First-principles data

| Compound | Space group | System | Method | Remark | Result | experimental value |
|---|---|---|---|---|---|---|
| cubic tetranickel nitride | - | +0.5% (110) biaxial strain | PBE | - | density of states within about 0.2 eV of the Fermi level 1.585 states/eV per atom; spin polarisation near the Fermi level -61.89 %; largest spin moment on one atom 0.712 μB; energy relative to the unstrained cell 0.368 meV/atom; mean in-plane stress, positive in tension 0.987 GPa | - |
| AlIn3N4 | Pm-3m | - | PBEsol | - | theoretical band gap 0.33 eV | - |
| MgPb3O4 | I4mm | +2.25% (001) biaxial strain | LDA | - | theoretical band gap 1.98 eV | - |
| ScInO3 | Pm-3m | - | PBE | - | density of states within about 0.2 eV of the Fermi level 0.532 states/eV per atom | - |
| Na3As | Fm-3m | -1.5% uniaxial strain along [110], other dimensions held | PBEsol | - | energy relative to the unstrained cell 1.462 meV/atom; uniaxial stress, positive in tension -0.893 GPa | - |
| silicon carbide | P3m1 | -0.75% (0001) biaxial strain | PBE | - | lowest optical phonon at the zone centre (negative if imaginary) 164.6 cm⁻¹; mean electronic relative permittivity 7.050 | unstrained SiC (3C, F-43m): electronic permittivity = 6.52 (index squared extrapolated to zero photon energy, refractive index extrapolation) |
| Al3As3N8 | Pm | - | PBE | - | density of states within about 0.4 eV of the Fermi level 0.044 states/eV per atom | - |
| rocksalt indium nitride | - | - | PBEsol | - | shear modulus (Hill average) 104.9 GPa; Young's modulus (Hill average) 263.3 GPa; elastic constant C11 287.9 GPa; elastic constant C12 124.9 GPa; elastic constant C44 124.1 GPa; Poisson's ratio (Hill average) 0.255 | - |
| PtNiAgCu5 | Pmm2 | uniaxial strain ∥ [001]: +0.75% | PBEsol | - | lattice constant a 3.582 Å; lattice constant b 3.722 Å; lattice constant c 7.433 Å; density 11.38 g/cm³; mean distance to the nearest neighbour 2.521 Å; shortest distance from Ag to its first shell of neighbours 2.583 Å | - |
| In2TeSe | R3m | - | PET-OMAD-S+D3(BJ) (machine-learned potential) | - | lowest optical phonon at the zone centre (negative if imaginary) 34.56 cm⁻¹ | - |
| Ga7Te10 | R32 | 6 GPa | PET-MAD-S 1.6 (machine-learned potential) | - | volume 27.3 Å³/atom | Ga7Te10 (R32) at ambient pressure: volume = 31.10 Å³/atom (diffraction) |
| AuGaAl | F-43m | +4.5% biaxial strain in the (001) plane | PBEsol | - | density of states within about 0.2 eV of the Fermi level 0.322 states/eV per atom; mean Fermi velocity 10.18 10⁵ m/s; energy relative to the unstrained cell 22.00 meV/atom; mean in-plane stress, positive in tension 4.184 GPa | - |
| NiIn4 | Ccce | -1% (001) biaxial strain | PBEsol | - | volume 21.7 Å³/atom | - |
| SnSi2 | I4/mmm | - | GFN1-xTB (tight binding) | - | volume 16.7 Å³/atom | - |
| MgCdSe2 | R3m | - | PBE | - | volume 28.2 Å³/atom | - |
| Sc2InGaO6 | R-3 | R-3 order with 100% unlike pairs | PBEsol | - | volume 11.4 Å³/atom | - |
| Mg4S2SeTe | P3m1 | - | PBE+D3 | doubtful: it includes the strain energy of another functional's geometry | energy of formation -1.26 eV/atom | - |
| Cs2HF | R-3m | +2.4% uniaxial strain along [0001] | PET-OMAD-S+D3(BJ) (machine-learned potential) | without LO-TO splitting | top optical phonon 628 cm-1 | - |
| Ge2BiSb3Te8 | Pm | +2% (001) biaxial strain | rev-vdW-DF2 | - | volume 32.2 Å³/atom | - |
| purple plague (AuAl2) | - | uniaxial strain ∥ [001]: +1.5% | PET-OMat-S (machine-learned potential) | - | lowest optical phonon at the zone centre (negative if imaginary) 204.9 cm⁻¹ | - |
| Na3VO4 | I-42m | - | LDA | without LO-TO splitting | top optical phonon 840 cm-1 | - |
| cubic tungsten trioxide | - | +0.75% (110) biaxial strain | SevenNet-0 (machine-learned potential) | - | lowest optical phonon at the zone centre (negative if imaginary) -146.9 cm⁻¹ | - |
| InGaAl2Sb4 | Pm | - | PET-OMat-S (machine-learned potential) | without LO-TO splitting | top optical phonon 297 cm-1 | - |
| hcp ruthenium | - | +1% (0001) biaxial strain | optB88-vdW | - | volume 14.2 Å³/atom | unstrained Ru (P63/mmc): volume = 13.55 Å³/atom (diffraction) |